We ran r2SCAN on a Te substitutional on Sn in orthorhombic Sr<sub>2</sub>SnO<sub>4</sub> [Cmce, No. 64] (substituted fraction x = 1/4) and found that its computed max. energy gap near E<sub>F</sub> is 2.511 eV and its computed energy gap between occupied and unoccupied states is 2.511 eV. Measurements on undoped Sr2SnO4 (Cmce) find an optical gap of 4.6 eV (roughly, at an unstated temperature, by optical absorption).
We ran HSE06 on the (100) facet of orthorhombic CuBiS<sub>2</sub> [Fdd2, No. 43] (slab thickness = 7.6 Å) and found that its computed lowest direct bandgap is 1.683 eV. When bulk CuBiS2 (Pnma) is measured, the band gap is 1.65 eV (approximate value).
We ran PBEsol on a Sn substitutional on Ge (site 1 of 3) in orthorhombic Sc<sub>2</sub>Pt<sub>3</sub>IrGe<sub>4</sub> [C222, No. 21] (substituted fraction x = 1/12) and found that its density of states within about 0.4 eV of the Fermi energy is 0.448 states/eV per atom.
We ran HSE06 on Mn substituting for Sn in D019 Ti3Sn [P63/mmc] (25% Mn) (remark: doubtful: the cells may be in different spin or electronic states, so their differences needn't come from the stated change) and found that its density of states within about 0.4 eV of the Fermi energy is 0.440 states/eV per atom.
We ran HSE06 on a neutral Ta vacancy in Ta2W3C5 [P-6m2] (40-atom cell) and found that its density of states within about 0.4 eV of the Fermi energy is 0.276 states/eV per atom.
We ran r2SCAN on the (10-10) facet of trigonal TiMn<sub>2</sub>O<sub>6</sub> [P-31m, No. 162] (slab thickness = 12.4 Å) (remark: not the ground state) and found that its EA is 5.41 eV.
We ran N12 on monoclinic K<sub>8</sub>CaSe<sub>9</sub> [Cm, No. 8] (middle impurity pair) (remark: doubtful: it includes the strain energy of another functional's geometry) and found that its pair association energy (negative favors association) is -0.462 eV.
When tetragonal CoGaGe [P4/nmm, No. 129] is calculated with LDA, the net spin moment is 0.14 Bohr magnetons per atom.
When trigonal Sc<sub>6</sub>Ag<sub>5</sub>AuAl<sub>6</sub> [P3, No. 143] is calculated with r²SCAN+D3(BJ)-ATM, the density of states within about 0.4 eV of the Fermi energy is 0.408 states/eV per atom and the mixing energy relative to ScAuAl and ScAgAl in the P-62c structure is -3.499 meV per atom.
We ran HSE06 on the (100) facet of tetragonal WNi<sub>3</sub> [I4/mmm, No. 139] (slab thickness = 7.1 Å) and found that its density of states within about 0.2 eV of the Fermi energy is 0.386 states/eV per atom.
We ran EAM (force field) on the (10-10) facet of rhombohedral PdNiCu<sub>2</sub> [R-3m, No. 166] (slab thickness = 6.7 Å) and found that its E<sub>surf</sub> is 1.68 J/m².
We ran HSE03 on trigonal BaSrPt [P3m1, No. 156] and found that its computed energy band gap is 0.00 eV.